Calculated properties

* AlSeAt [C2/m]: r2SCAN+D3(BJ) lattice parameter along the a axis 15.01 Å, unit-cell edge length b 3.960 Å, lattice constant c 7.191 Å, crystal density 5.173 g/cm³, average nearest-neighbour interatomic distance 2.488 Å, mean bond length at the Se site for 3-fold coordination 2.456 Å
* Ba2LaAsO6 [C2/m]: MACE-MPA-0 (machine-learned potential) (remark: without LO-TO splitting) highest-frequency Γ mode without LO–TO splitting 677 1/cm
* VSc3O4Br4 [Fmm2, no. 42]: r2SCAN+D3(BJ) (remark: doubtful) effective mass of electrons 4.35 m_0
* AlCuPtNb [F-43m, no. 216]: MACE-MPA-0 (machine-learned potential) volume per atom 15.2 Å³ per atom
* TiMo4 [R-3m]: PET-OMat-S (machine-learned potential) volume per atom 15.7 Å³ per atom
* TiSiO4 [I-4m2, no. 119], on the lattice of TiGeO4: HSE06 average nearest-neighbour interatomic distance 1.840 Å, mean distance between the silicon site and the 6 closest atoms 1.846 Å
* MoWGe4 [P4/mmm, no. 123]: r2SCAN+rVV10 average DOS within approximately ±0.4 eV of the Fermi level 0.209 states/eV per atom
* InPO4 [I41/amd]: PBEsol effective mass of electrons 0.34 m_0
* Sb2SSeTe [P2_1/m, no. 11]: revM06 computed direct band gap 1.768 eV
* RbAuS [Cmcm]: r2SCAN+D3(BJ) ε(0) 7.6
* YNi2Ga4 [I4/mmm]: PBEsol elastic stiffness constant C33 198.2 GPa, elastic stiffness constant C44 26.44 GPa, Poisson's ratio (Voigt–Reuss–Hill average) 0.356, isotropic aggregate V_P 4.614 km s⁻¹, isotropic aggregate V_S 2.182 km s⁻¹, Debye characteristic temperature from elastic data 296.9 K
* OsCsF6 [R-3m, no. 166], +3.6% shear strain between [1-100] and [11-20]: HSE12s (remark: without LO-TO splitting) highest-frequency Γ mode without LO–TO splitting 714 1/cm
* Pt4IrCo [C2/m, no. 12]: HISS (remark: doubtful) volume per atom 14.6 Å³ per atom
* beta-cristobalite SiO2 [I-42d], -1% uniaxial strain along [110]: r2SCAN lattice parameter along the a axis 4.934 Å, lattice constant c 7.342 Å, crystal density 2.233 g/cm³, average nearest-neighbour interatomic distance 1.613 Å, minimum distance from Si to its nearest neighbors 1.613 Å, distance from silicon to the furthest atom in its first coordination sphere 1.613 Å; vs experiment: unstrained SiO2 (amorphous, fused quartz glass): density = 2.2 g/cm³ (293 K); unstrained SiO2 (β-cristobalite, I-42d): a = 5.07, c = 7.17 Å
* Mg2Sc2Cu [I4/mmm], -0.5% uniaxial strain along [100]: OFR2 average DOS within approximately ±0.2 eV of the Fermi level 0.716 states/eV per atom
* PbY3C [Pm-3m, no. 221]: PBEsol (remark: without LO-TO splitting) highest-frequency Γ mode without LO–TO splitting 417 1/cm
* tetragonal LaVO4 [I41/amd], at 1.5 GPa: DD-RSH-CAM computed VBM–CBM gap 6.26 eV; vs experiment: LaVO4 (monoclinic monazite, P21/c) at ambient pressure: band gap = 3.5 eV (powder)
* GaAlInP3 [Cc, no. 9]: r2SCAN crystal density 3.825 g/cm³, average nearest-neighbour interatomic distance 2.391 Å, lattice parameter along the a axis 6.864 Å, unit-cell edge length b 11.90 Å, lattice constant c 6.861 Å, lattice angle β of the conventional cell 109.4 degrees
* Au5Sr [F-43m, no. 216]: PET-MAD-S 1.6 (machine-learned potential) bulk modulus B 100 GPa
* Ta2Al [P63/mmc]: r2SCAN (remark: without LO-TO splitting) highest-frequency Γ mode without LO–TO splitting 362 1/cm
* ottemannite Sn2S3 [Pnma, no. 62], -1.5% biaxial strain in the (001) plane: HSE06 computed VBM–CBM gap 1.22 eV; vs experiment: unstrained Sn2S3 (Pnma): band gap = 1.09 eV
* Al5Mo3 [Cmmm, no. 65]: LDA formation energy from the elements -0.15 eV atom⁻¹
* ZnPb2Cd2Se5 [R3m, no. 160], on the lattice of Cd2Hg2ZnSe5: PBEsol softest optical mode frequency at q = 0 (negative if unstable) -39.76 1/cm
* SnInY2 [Amm2, no. 38]: PBEsol volume per atom 26.9 Å³ per atom
* MgCd2Zn3S6 [Cm]: r2SCAN volume per atom 21.9 Å³ per atom
* RuTi3 [Immm, no. 71], +2% biaxial strain in the (001) plane: HSE06 average DOS within approximately ±0.2 eV of the Fermi level 0.728 states/eV per atom, mean Fermi velocity ⟨v_F⟩ 3.160 10⁵ m/s, strain energy 11.90 meV per atom, average of the two in-plane principal stresses (tension taken as positive) 5.865 GPa
* HgMg3O4 [P3m1, no. 156]: vdW-DF3-opt1 volume per atom 13.1 Å³ per atom
* ZnCsSbCl6 [P312, no. 149]: DD-r2SCANH computed VBM–CBM gap 5.66 eV
* TiWSe3Te [P3m1, no. 156], -4.5% biaxial strain in the (0001) plane: rVV10 strain along the (0001) plane normal 3.065 %
* Ba2MgO3 [P-3m1]: rigid-ion Morse (force field) volume per atom 16.3 Å³ per atom
* SnPd5As [P4/mmm, no. 123]: r2SCAN average DOS within approximately ±0.2 eV of the Fermi level 0.483 states/eV per atom
* Pb3SrS4 [Cmmm, no. 65]: r2SCAN (remark: doubtful) direction-averaged hole mass m_h (harmonic mean) 0.162 m_0